DFT results

In the lab, LiCu2P2 (I4/mmm) shows a volume of 14.43 Å³/atom (diffraction). When LiCu2P2 (space group I4/mmm) is calculated with DFT (PBEsol), the volume per atom is 13.9 A^3/atom.
We ran AM05 on YV2Ge2 (space group I4/mmm, tetragonal) and found that its N(E) within ~0.2 eV of EF is 0.414 states/eV per atom.
We ran AM05 on Ti4InGeC2 (space group P-6m2, hexagonal) and found that its calculated Eg is 0.00 eV.
We ran MS-B86bl on BaAg2SiSe4 (space group I-42m, tetragonal) and found that its conduction-band effective mass is 0.17 m0.
We ran PET-OMAD-S (machine-learned potential) on Al5N2As2Sb (space group R3m, rhombohedral) and found that its softest optical mode frequency at q = 0 (negative if unstable) is 44.42 cm⁻¹.
When SrRhNiGa2 (space group I-4m2) is calculated with DFT (PBEsol), the ΔEf is -0.53 eV/atom.
When In3AlO6 (space group R-3, rhombohedral) is calculated with DFT-LDA (remark: doubtful: it includes the strain energy of another functional's geometry), the ΔEf is -2.31 eV/atom.
We ran r2SCANh on AlGaO2 (space group Imm2, orthorhombic) (remark: doubtful: it includes the strain energy of another functional's geometry) and found that its mixing enthalpy with respect to Immm GaO and Immm AlO is -56.02 meV/atom.
We ran rev-vdW-DF2 on Ta2AuAl (space group Cmm2, orthorhombic) (remark: doubtful: it includes the strain energy of another functional's geometry) and found that its ΔEf is -0.18 eV/atom.
Measurements on TaIr3 (Pm-3m) find a volume of 14.67 Å³/atom (diffraction). We ran DFT (r2SCAN) on L12 TaIr3 and found that its volume per atom is 14.8 A^3/atom.
When K4Li4SeSTe2 (space group I4mm) is calculated with DFT (PBEsol), the ΔEf is -1.14 eV/atom.
When Zr5Ta (space group P-62m) (on the lattice of Ti5Ta) is calculated with hybrid DFT (HSE06) (remark: doubtful: differences from other cells or methods may come from unequal k-meshes, smearings or other settings), the N(E) within ~0.2 eV of EF is 0.855 states/eV per atom.
When Li3CeBi2 (space group P-3m1, trigonal) (+0.75% (10-10) biaxial strain) is calculated with DFT (r2SCAN), the net magnetization is 0.17 Bohr magnetons per atom.
As measured, unstrained Ga2Se3 (β, Cc) has a band gap of 2.04 eV (77 K, indirect, electroabsorption). When β-Ga2Se3 (space group Cc) (+1.6% biaxial strain in the (001) plane, other dimensions held) is calculated with DD-r2SCANH, the calculated Eg is 2.39 eV.
We ran r2SCAN+D3(BJ) on WN2 (tungsten dinitride) (space group P6422, hexagonal) and found that its ΔEf is -0.28 eV/atom.
When Rb2NaTa3O9 (space group P-3m1, trigonal) is calculated with MACE-MPA-0 (machine-learned potential), the softest optical mode frequency at q = 0 (negative if unstable) is -87.57 cm⁻¹.